Computed values

Experimentally, unstrained InLiO2 (tetragonal, I41/amd) has a band gap of 4.0 eV (powder, UV-vis diffuse reflectance). At the HSE06@PBE level, trigonal InLiO2 in P3m1, trigonal (constrained to the LiGaO2 lattice) shows a theoretical bandgap of 1.9 eV. At the PBE level, trigonal MgO3Zn2 in P3m1, trigonal (pressure: 4 GPa) shows a volume strain εV of -2.915 %. At the HSE06 level, SnSi3O8 in P3m1 shows a theoretical minimum direct energy gap of 5.028 eV. At the PBEsol level, orthorhombic B2GaN4Sb in Amm2, orthorhombic (constrained to the AlGaB2N4 lattice) shows a theoretical bandgap of 0.0 eV. According to optB86b-vdW, trigonal MoN2Zr in P-3m1, trigonal (ε_biax = +3% in the (11-20) plane) has a density of electronic states g(E) within roughly 0.2 eV on either side of the Fermi level of 0.315 states/eV per atom. According to WC, GaIn4P4As in R3m has an average volume per atom of 25 Å³ per atom. At the PBEsol level, monoclinic NiSbTe4 in P2/m, monoclinic shows a formation energy from the elements of -0.1 eV atom⁻¹. At the PBEsol level, Cs4HfZrI12 in R-3m (-1% biaxial strain in the (10-10) plane) shows an average volume per atom of 42 Å³ per atom.